Computed values

crystal  space group  system  theory  remark  result  observed
Ag2RhBr6  P-31m  -  HSE06+D3(BJ)  -  density of states within about 0.4 eV of the Fermi energy 0.714 states/eV per atom  -
InMo3S3  #176  (0001) surface plane, d_slab = 4.4 Å  r2SCAN+SOC  doubtful: it includes the strain energy of another functional's geometry  surface energy 0.90 J m-2  -
AuAsO4  I-4  (100) surface, 6.0 Å film  HSE06 hybrid DFT  -  mean nearest-neighbour (NN) spacing 1.756 Å; film thickness (nucleus to nucleus) 4.421 Å; separation of the closest pair of atoms 1.687 Å  -
Cd5MgSTe5  #156  neutral point defect Cd_{Te} (site 1 of 5), 36-atom simulation cell  HSE06 hybrid DFT  -  calculated widest band gap in the vicinity of the Fermi level 0.833 eV; calculated E_LUMO − E_HOMO 0.000 eV; maximum spin magnetic moment on a single atom 0.163 μB  -
CoGaZr4  #97  -  HSE06 hybrid DFT  -  bulk modulus B_0 121 GPa  -
Al2GaN3  #157  neutral point defect V_{N} (next to 4 Al), 36-atom simulation cell  r2SCAN meta-GGA  -  avg. 1NN radial relaxation around the defect (+ outward, − inward) -0.021 Å; largest atomic shift in the host crystal 0.071 Å  -
RuRh2Pt6  C2/m  neutral Ru-on-Rh antisite, 36-atom cell, from the pure elements  DFT (PBEsol)  -  formation enthalpy 0.04 eV  -
MgBeZn2O4  I-42m  -  SevenNet-l3i5 (machine-learned potential)  without LO-TO splitting  top zone-centre optical mode 637 cm⁻¹  -
BiSrO2Cl  #11  (010) surface plane, d_slab = 8.4 Å  DFT (PBEsol)  -  calculated minimum direct band gap 3.259 eV  bulk BiSrO2Cl (Cmcm): band gap = 3.5 eV (powder)
Pt9CrSc2  #123  neutral point defect V_{Pt} (site 1 of 4), 24-atom simulation cell  r2SCAN meta-GGA  -  avg. 1NN radial relaxation around the defect (+ outward, − inward) -0.045 Å; largest atomic shift in the host crystal 0.074 Å  -
Rh3La7  #186  point defect Ir_{Rh}, 1/12 substitution  DFT (PBEsol)  -  substitution energy E_sub -0.12 eV  -
Mn3B2O6  Pnnm  N substituting for O (site 2 of 2), 1 in 24  HSE06 hybrid DFT  not the ground state  substitution energy E_sub 3.96 eV  -